{"compound": "Mg4Zn3NiO8", "space_group": "P3m1, no. 156", "method": "DFT-PBEsol", "average volume per atom [Å^3/atom]": 11.8}
{"compound": "(1 0 0) Ir4Ni surface", "space_group": "I4/m, no. 87", "system": "14.9 Å thick film", "method": "DFT-r2SCAN", "workfunction [eV]": 5.03}
{"compound": "Mg2Ge2P3Sb", "space_group": "C2, no. 5", "method": "DFT-r2SCAN", "mass density [g cm⁻³]": 3.531, "mean NN distance [Å]": 2.420, "cell parameter a [Å]": 12.35, "lattice parameter b [Å]": 5.870, "cell length c [Å]": 5.978, "lattice parameter β (conventional cell) [degrees]": 117.5}
{"compound": "(1 0 0) Mn4Co3Ni surface", "space_group": "I4/mmm, no. 139", "system": "8.0 Å thick film", "method": "DFT-HSE06", "density of electronic states g(E) within roughly 0.2 eV on either side of the Fermi level [states/eV per atom]": 0.286, "spin polarization near the Fermi level [%]": -10.17, "largest local spin magnetic moment μ_spin [μB]": 3.961}
{"compound": "(11-20) KLiS surface", "space_group": "P63/mmc, no. 194", "system": "8.3 Å thick film", "method": "DFT (LDA)", "calculated minimum vertical band gap [eV]": 2.303}
{"compound": "FeNiAu2", "space_group": "P4mm, no. 99", "system": "Ag_Ni defect, substitution level 1/8", "method": "SevenNet-0 (machine-learned potential)", "ΔE_sub [eV]": 0.69}
{"compound": "Ca2Zn3", "space_group": "Immm, no. 71", "system": "Al_Zn defect (site 1 of 2), with 16.7% aluminum", "method": "DFT-r2SCAN", "cell parameter a [Å]": 4.446, "lattice parameter b [Å]": 5.385, "cell length c [Å]": 9.449, "average bond length at the dopant site (4 nearest neighbors) [Å]": 2.629, "relative change in volume per atom [%]": 0.958}
{"compound": "(1 0 1) VRu3Ge2 surface", "space_group": "P4/mmm, no. 123", "system": "8.5 Å thick film", "method": "DFT-r2SCAN", "density of electronic states g(E) within roughly 0.2 eV on either side of the Fermi level [states/eV per atom]": 0.660, "largest local spin magnetic moment μ_spin [μB]": 0.000}
{"compound": "(1 1 0) Mg5La4Y surface", "space_group": "P4/mmm, no. 123", "system": "11.0 Å thick film", "method": "DFT-PBEsol", "surface formation energy [J/m2]": 0.91}
{"compound": "MgV2O4", "space_group": "I41/amd, no. 141", "observed": "ordered moment = 0.7 μB (for V, neutron diffraction)", "method": "DFT-HSE06", "remark": "not the ground state", "largest local spin magnetic moment μ_spin [μB]": 1.674}
{"compound": "Al2SnSe", "space_group": "I-42d, no. 122", "method": "HSE03", "calculated band-gap energy [eV]": 1.41}
{"compound": "Sn3Si4C3", "space_group": "P1, no. 1", "method": "mBEEF", "density of electronic states g(E) within roughly 0.4 eV on either side of the Fermi level [states/eV per atom]": 0.185}
{"compound": "M-type GdTaO4", "space_group": "C2/c, no. 15", "system": "Zn_Ta defect, substitution level 1/8", "method": "DFT-PBEsol", "total magnetization of the cell [μB]": 53, "largest local spin magnetic moment μ_spin [μB]": 6.855}
{"compound": "(0 1 0) SrCaAuZn surface", "space_group": "Amm2, no. 38", "system": "8.6 Å thick film", "method": "PET-OMAD-S (machine-learned potential)", "surface formation energy [J/m2]": 0.58}
{"compound": "Pd2CuSn", "space_group": "P4/mmm, no. 123", "system": "neutral V_Sn defect, vs. pure elements, 32 atoms/cell", "method": "optB88-vdW", "remark": "doubtful: it includes the strain energy of another functional's geometry", "defect formation energy [eV]": 1.16}
{"compound": "PdNi2Si2", "space_group": "P4/mbm, no. 127", "method": "DFT (LDA)", "density of electronic states g(E) within roughly 0.4 eV on either side of the Fermi level [states/eV per atom]": 0.184}